HSEsol predicts that the (100) GaAlO3 surface (Pmn21) (10.7 Å film) (remark: doubtful: the cells may differ in a second way, such as a distortion that only some of them made, so their differences needn't come from the stated change) has an E_vac − E_CBM of 4.04 eV.

DFT-PBEsol predicts that the (11-20) surface of Mn2BiAs (P-6m2) (5.7 Å film) has a work function φ of 4.40 eV.

DFT-PBEsol predicts that Ga-I has a volume of 19.4 Å³ per atom. As measured, it has a volume of 19.47 Å³/atom (diffraction).

DFT (LDA) gives chalcopyrite CuAlSe2 (I-42d) a volumetric mass density of 4.958 g/cc, a mean distance to the closest neighbouring atom of 2.375 angstrom, an a-axis length of 5.511 angstrom, a lattice parameter c of 10.96 angstrom and a mean interatomic distance between aluminum and its 4 nearest neighbouring atoms of 2.395 angstrom. In the lab, it shows a density of 4.7 g/cm³ (chalcopyrite) and a = 5.602, c = 10.944 Å (chalcopyrite).

DFT-PBEsol predicts that Ge_{Si} (site 1 of 4) in TiTaSi4 (C2) (1 in 20) has a density of electronic states g(E) within roughly 0.4 eV on either side of the Fermi level of 0.423 states/eV per atom.

DFT-PBE predicts that the (010) GaAl2As2Sb surface (Cm) (8.4 Å film) has an E_vac − E_CBM of 4.05 eV.

DFT-PBE predicts that Sr substituting for Na (11-fold site) in hexagonal Na3Sb (P63/mmc) (1 in 18) (remark: doubtful: it includes the strain energy of another functional's geometry) has an energy of substitution of 0.05 eV.

DFT-PBEsol gives Mo2GaC MAX phase (P63/mmc) a density of electronic states g(E) within roughly 0.4 eV on either side of the Fermi level of 0.587 states/eV per atom.

DFT (LDA) predicts that HfS3 (P21/m) has a calculated band gap E_g of 0.76 eV. In experiments on it, the band gap is 2.45 eV (monoclinic P2_1/m, single crystal, UV-VIS absorption).

HSE03 gives a neutral Hf vacancy in Hf2ZrSe6 (R-3) (36-atom cell) (remark: doubtful: the step to a band edge, which was taken from another method's bands, may not hold here) a calculated largest energy gap near the Fermi level of 0.700 eV and a calculated E_gap (HOMO-LUMO) of 0.000 eV.

DFT (r2SCAN) predicts that MgSiO3 (Imm2) has a calculated largest energy gap near the Fermi level of 5.211 eV and a calculated E_gap (HOMO-LUMO) of 5.211 eV. In experiments on MgSiO3 (enstatite, Pbca), the band gap is 8.8 eV (300 K, normal-incidence specular reflectance).

DFT (LDA) predicts that ScInN2 (P4/mmm) has a calculated band gap E_g of 0.58 eV.

DFT-PBEsol gives PtNiCuAl3 (R3m) an enthalpy of formation of -0.31 eV/atom.

rev-vdW-DF2 predicts that SnO (Pmn21) has a calculated lowest direct band-gap energy E_dir of 2.067 eV. In the lab, SnO (P4/nmm) shows a smallest direct gap of 2.27 eV.

r2SCAN+D3(BJ) gives rhombohedral P an a-axis length of 3.441 angstrom, a lattice parameter c of 9.036 angstrom, a volumetric mass density of 3.330 g/cc, a mean distance to the closest neighbouring atom of 2.287 angstrom and a mean interatomic distance between phosphorus and its 3 nearest neighbouring atoms of 2.287 angstrom. Experimentally, P (cubic) has a density of 1.83 g/cm³.

DFT-PBEsol gives a neutral Sc vacancy in rock-salt ScAs (Fm-3m) (32-atom cell) a density of electronic states g(E) within roughly 0.4 eV on either side of the Fermi level of 0.252 states/eV per atom.

PET-MAD-S 1.6 (machine-learned potential) gives BeCdHgSe3 (P3m1) a volume of 25.0 Å³ per atom.

DFT-PBE predicts that MgGeTiSnO6 (R3) has a bulk modulus B of 102 GPa.

DFT-PBE gives Mn_{Ni} in NiCu2 (Fm-3m) (1 in 8) (remark: doubtful: it includes the strain energy of another functional's geometry) an energy of substitution of 0.33 eV.

DFT (r2SCAN) predicts that Si5GeSn4 (Cm) has an a-axis length of 21.68 angstrom, a unit cell dimension b of 4.151 angstrom, a lattice parameter c of 5.920 angstrom and an angle β between the conventional lattice vectors a and c of 105.4 deg.

PET-OMat-S+D3(BJ) (machine-learned potential) predicts that the (11-20) HgZnO2 surface (P3m1) (10.0 Å film) has an E_surf of 0.55 J/m².

RPBE gives the (11-20) TaSiC2 surface (P63mc) (4.8 Å film) a density of electronic states g(E) within roughly 0.2 eV on either side of the Fermi level of 0.269 states/eV per atom.

AM05 predicts that the (001) Sr2MnO4 surface (I4/mmm) (6.3 Å film) (remark: not the ground state) has a maximum atom-resolved spin moment of 2.641 μ_B.

DFT (r2SCAN) gives Janus SnSSe (P3m1) a calculated band gap E_g of 1.04 eV. Measurements on SnSSe (alloy, P-3m1) find a band gap of 1.59 eV (nanostructure, diffuse reflectance).